Computed values

| compound | space group | system | theory | atomic volume [Å^3/atom] | expt. |
|---|---|---|---|---|---|
| V2Zn2C | #166 | - | PET-OMat-S (machine-learned potential) | 12.8 | - |
| Ag2MnPbTe4 | #121 | - | PBEsol | 31.9 | - |
| Zr2CS | #160 | - | OFR2 | 15.3 | Zr2CS (P63/mmc): volume = 15.12 Å³/atom (diffraction) |
| HfPt4 | I4/m | - | HSE06 | 16.1 | - |
| LaAlGa2 | P-3m1 | - | PBEsol | 22.6 | - |
| Ti3MoCu2 | #164 | - | vdW-DF-cx | 14.5 | - |
| YNbO4 | #12 | - | optPBE-vdW | 15.6 | YNbO4 (C2/c): volume = 12.22 Å³/atom (diffraction) |
| InGaBSb3 | #9 | - | PBEsol | 26.0 | - |
| HgZn3Se2Te2 | #156 | -1.5% uniaxial strain parallel to [11-20] | PBEsol | 26.5 | - |
| MgTiAuZn | #216 | - | PBEsol | 16.2 | - |
| CuAuSn | #139 | +0.5% (001) biaxial strain | r²SCAN+SOC | 18.1 | - |
| NiPTe | #156 | - | LDA | 17.4 | - |